MACE-MPA-0 (machine-learned potential) run on Ta4Co7Cu (space group C2/m, monoclinic) finished: Voigt–Reuss–Hill shear modulus = 75.79 GPa, polycrystalline Young's modulus (Hill) = 205.0 GPa, Poisson's ratio (Voigt–Reuss–Hill average) = 0.352, longitudinal wave velocity of the polycrystalline aggregate = 5.061 km/s, aggregate shear-wave velocity V_S = 2.418 km/s, Debye characteristic temperature from elastic data = 346.0 K
GGA-PBEsol run on MoSiC2 (space group P3m1, trigonal), at 8 GPa finished: density of states within about 0.2 eV of the Fermi energy = 0.407 states/eV per atom
HSE06@PBE run on ordered WSe0.5Te1.5 (space group P3m1, trigonal), at 1.5 GPa finished: calculated band gap E_g = 0.95 eV
GGA-PBE run on ordered Ba0.5Sr0.5HfO3 (space group P4/mmm, tetragonal), -1% uniaxial strain along [001] (remark: doubtful) finished: harmonic average of the effective mass of holes over crystal directions = 1.260 m₀
DFT-LDA run on AgCu2Sb (space group F-43m, cubic) finished: density of states within about 0.2 eV of the Fermi energy = 0.334 states/eV per atom, ⟨v_F⟩ = 6.325 10⁵ m/s
PET-OMat-S (machine-learned potential) run on TiMoC (space group P3m1, trigonal), -2.4% biaxial strain in the (10-10) plane finished: E_strained − E_unstrained = 17.88 meV per atom, direction-averaged in-plane stress σ_ip (positive for tension) = -9.788 GPa
GGA-PBEsol run on TaW2N3 (space group Amm2, orthorhombic) finished: E_f = -0.65 eV per atom
GGA-PBEsol run on ordered AlP0.25As0.25Sb0.5 (space group Cm, monoclinic) finished: calculated E_g^dir = 0.962 eV
SCAN run on rutile hafnium dioxide (remark: doubtful: it includes the strain energy of another functional's geometry) finished: E_f = -3.89 eV per atom [experiment: HfO2 (phase not stated): formation enthalpy = -1113 kJ/mol (298 K)]
SevenNet-0 (machine-learned potential) run on wurtzite indium(III) nitride (space group P6_3mc, hexagonal) finished: single-crystal elastic constant C44 = 42.63 GPa, Poisson's ratio (Voigt–Reuss–Hill average) = 0.316, empirically predicted hardness H_V = 7.228 GPa, longitudinal wave velocity of the polycrystalline aggregate = 5.168 km/s, aggregate shear-wave velocity V_S = 2.683 km/s, Debye characteristic temperature from elastic data = 354.1 K [experiment: Knoop hardness = 1140 kgf/mm² (wurtzite), Debye temperature = 660 K (wurtzite, calorimetric, calorimetry); InN (P63mc): C44 = 55 GPa (film, grazing-incidence inelastic x-ray scattering)]
GGA-PBEsol run on ordered Cd0.25Zn0.75Te (space group P3m1, trigonal), -1.2% biaxial strain in the (0001) plane (remark: without LO-TO splitting) finished: ω_max(Γ) = 197 1/cm
GGA-PBE run on HfZr3O8 (space group I-42m), -0.8% biaxial strain in the (110) plane finished: strain component in the direction normal to (110) = 0.616 %
GFN1-xTB (tight binding) run on ordered Ge0.1Si0.9 (space group I-4, tetragonal), on the lattice of SnSi9 finished: harmonic average of the effective mass of holes over crystal directions = 0.280 m₀
MACE-MPA-0 (machine-learned potential) run on ordered PtGe0.5Si0.5 (space group Pmc2_1, orthorhombic) finished: lowest q = 0 optical phonon frequency ν_opt (minus sign if imaginary) = 16.68 1/cm
PBE+D3(BJ) run on AlB7N8 (space group Imm2, orthorhombic), at 1.5 GPa finished: atomic volume = 9.1 Å³/atom
MACE-MPA-0+D3(BJ) (machine-learned potential) run on silver(I) nitrate (AgNO3) (space group R3c, rhombohedral), +2% uniaxial strain along [0001] (remark: doubtful: it relaxed to a cell whose proportions differ from the given one's by over 8%) finished: atomic volume = 13.1 Å³/atom [experiment: unstrained AgNO3 (Pbca): volume = 12.97 Å³/atom (diffraction)]